Calculated properties

At the optB86b-vdW level, fcc Li shows a cell volume per atom of 21 Å^3/atom. Experimentally, it has a volume of 21.35 Å³/atom (diffraction).
At the DFT (PBEsol) level, CaCd2As2 (P-3m1) shows a cell volume per atom of 24 Å^3/atom. As measured, it has a volume of 23.99 Å³/atom (diffraction).